A two-dimensional crystal of Zr2HfSnTe8 [P2/m, #10] (thickness 1 layer) was studied in PBE+D3(BJ), where its density of states within about 0.2 eV of the Fermi level equals 0.294 states/eV per atom. the rock-salt germanium carbide(001) surface [Fm-3m, no. 225] (10.9 Å thick layer) was studied in DFT (r2SCAN) (remark: doubtful), where its density of states within about 0.2 eV of the Fermi level equals 0.301 states/eV per atom. the MnP-type nickel monosilicide(001) surface (5.6 Å thick layer) was studied in DFT-PBE, where its density of states within about 0.2 eV of the Fermi level equals 0.642 states/eV per atom. the TaNb<sub>3</sub>(110) surface [Fm-3m, no. 225] (7.0 Å thick layer) was studied in DFT (r2SCAN), where its density of states within about 0.2 eV of the Fermi level equals 1.293 states/eV per atom. Within r2SCAN+rVV10, the rutile-type rhodium dioxide(110) surface (6.3 Å thick layer) is found to have a density of states within about 0.2 eV of the Fermi level of 0.734 states/eV per atom. Within DFT-PBE, the TaW<sub>2</sub>MoN<sub>4</sub>(11-20) surface [P3m1, no. 156] (4.3 Å thick layer) is found to have a density of states within about 0.2 eV of the Fermi level of 0.470 states/eV per atom. Within DFT-PBE, CaCo<sub>2</sub>As<sub>2</sub> [I4/mmm, no. 139] is found to have a density of states within about 0.2 eV of the Fermi level of 0.552 states/eV per atom, a spin polarisation near the Fermi level of 21.31 % and a largest spin moment on one atom of 0.655 μB. Experiment gives it an ordered moment of 0.37 μB (for Co, 10 K, saturation magnetisation). the B19 WIr(001) surface (19.4 Å thick layer) was studied in DFT-PBEsol, where its density of states within about 0.2 eV of the Fermi level equals 0.759 states/eV per atom. A two-dimensional crystal of TiSnS<sub>4</sub> [C2/m, no. 12] (1-layer slab) was studied in DFT-PBE, where its density of states within about 0.2 eV of the Fermi level equals 0.133 states/eV per atom. Within DFT-PBEsol, LuNi2B2C [I4/mmm] is found to have a density of states within about 0.2 eV of the Fermi level of 0.488 states/eV per atom. the HfTiSi<sub>2</sub>(110) surface [P2<sub>1</sub>/m, no. 11] (6.0 Å thick layer) was studied in DFT-PBE, where its density of states within about 0.2 eV of the Fermi level equals 0.790 states/eV per atom. the PtNiGe<sub>2</sub>(010) surface [P2<sub>1</sub>/c, no. 14] (5.9 Å thick layer) was studied in DFT-PBEsol, where its density of states within about 0.2 eV of the Fermi level equals 0.390 states/eV per atom.